Simulation summary

Compound & Symmetry & Case & Method & Remark & Calculated band gap [eV] & measured \\
\hline
TiNiAl2(11-20) slab & #156 & 5.6 Å film & vdW-DF-cx & - & 0.00 & - \\
NbW2 & Cmmm & (100) surface, 9.5 Å film & HSE06 & - & 0.00 & - \\
TiTa2Ge2(100) slab & #127 & 13.4 Å film & HSE06 & - & 0.00 & - \\
NiAuIn2(11-20) slab & #164 & 8.3 Å film & HISS & - & 0.00 & - \\
NaGeSb(10-10) slab & #186 & 3.5 Å film & r2SCAN & - & 0.61 & - \\
Ti3Mo3Ge2Si & P-62m & (10-10) surface, 6.0 Å film & HSE06 & - & 0.00 & - \\
K2TlPO4(100) slab & #44 & 11.3 Å film & HSE06 & - & 4.53 & - \\
Ba2LuScAu2Te6 & C2/m & - & LDA (VWN) & - & 0.23 & - \\
Bi2Sb4S3Te6 & #8 & freestanding sheet, 1 layer & HISS & - & 1.06 & - \\
SnSSe & #15 & freestanding sheet, 3 layers & HISS & - & 2.07 & SnSSe (alloy, P-3m1): band gap = 1.59 eV (nanostructure, diffuse reflectance) \\
Y2PtAg & #123 & - & HSE06 & - & 0.00 & - \\
Ti3C2O & C2/m & - & HSE06 & - & 0.00 & - \\
CuHgO2(010) slab & #12 & 4.5 Å film & PBEsol & doubtful: the gap is so narrow that the bands may be crossed or inverted & 0.08 & - \\
SrHN(110) slab & #107 & 10.6 Å film & HSE12 & - & 2.18 & - \\
Ga6N2As3Sb & #25 & - & r2SCAN & - & 0.00 & - \\
SrScCuTe3(010) slab & #11 & 4.2 Å film & HSEsol & - & 2.79 & - \\
Fe2S3 & #167 & - & HSE06 & doubtful & 0.66 & - \\
CsLiCd3O4 & #8 & - & PBEsol & - & 0.97 & - \\
Au5Zn4Al(110) slab & #123 & 4.5 Å film & HISS & - & 0.00 & - \\
YRu4P2(001) slab & #136 & 3.7 Å film & HSE06 & - & 0.00 & - \\
SiO2 & #155 & - & HSE06@PBE & - & 7.50 & SiO2 (phase not stated): band gap = 9.0 eV (300 K) \\
Al3PAs2 & C2 & (100) surface, 11.9 Å film & HSE06 & - & 1.71 & - \\
Ag8In(100) slab & #139 & 4.3 Å film & HSE06 & - & 0.00 & - \\
PtAg2Cu3 & Pmmm & (110) surface, 8.8 Å film & r²SCAN+SOC & - & 0.00 & - \\